MgAu3 (Pmmn) was studied in PET-OMat-S (machine-learned potential), where its volume equals 17.8 Å³ per atom. Measurements on MgAu3 (Cmcm) find a volume of 16.92 Å³/atom (diffraction). Within PBEsol, ZnSiSbAs (I212121) (1 + 1 superlattice) is found to have a volume of 24.2 Å³ per atom. Within r2SCAN, the Zr-Fe-Ni-Co compound Zr₈FeNiCo₂ (P422) (1/1 superlattice) is found to have a volume of 18.4 Å³ per atom. CoPdPt₆Ge₄ (cobalt palladium platinum germanide) (Pm) was studied in HSE06, where its volume equals 15.0 Å³ per atom. MgCdScN (magnesium cadmium scandium nitride) (P2/m) (3/3 superlattice) was studied in r²SCAN+D3(BJ), where its volume equals 17.6 Å³ per atom. Sc₂Hf₄AsP (C2/m) (2/2 superlattice) was studied in PBEsol, where its volume equals 19.4 Å³ per atom. Within r2SCAN, CuSiAsTe (R3m) is found to have a volume of 23.4 Å³ per atom. Within PBEsol, ErVS₄ (erbium vanadium sulfide) (I4₁/amd) is found to have a volume of 23.0 Å³ per atom. BeHgGe2As4 (I-4) was studied in MACE-MPA-0 (machine-learned potential), where its volume equals 23.3 Å³ per atom. the Ta-Pd compound TaPd₃ (Pmmn) was studied in PBEsol, where its volume equals 15.0 Å³ per atom. Measurements on TaPd3 (I4/mmm) find a volume of 15.01 Å³/atom (diffraction). C15 NbCo₂ (Fd3̄m) was studied in SevenNet-0 (machine-learned potential), where its volume equals 12.8 Å³ per atom. Experimentally, it has a volume of 12.95 Å³/atom (diffraction). Y₂CuAgO₄ (yttrium copper silver oxide) (P6̄m2) (1/1 superlattice) was studied in BEEF-vdW, where its volume equals 16.5 Å³ per atom. aluminium (Cmcm) was studied in SOGGA, where its volume equals 17.2 Å³ per atom. In experiments on Al (Fm-3m), the volume is 16.60 Å³/atom (diffraction). Within r2SCAN, AgHgAl₂O₄ (silver mercury aluminum oxide) (P6̄m2) is found to have a volume of 11.6 Å³ per atom. Cu₃FeSe₄ (copper iron selenide) (P4̄3m) was studied in HSE06, where its volume equals 22.0 Å³ per atom. PtTeS (P3m1) was studied in r²SCAN+D3(BJ), where its volume equals 20.8 Å³ per atom.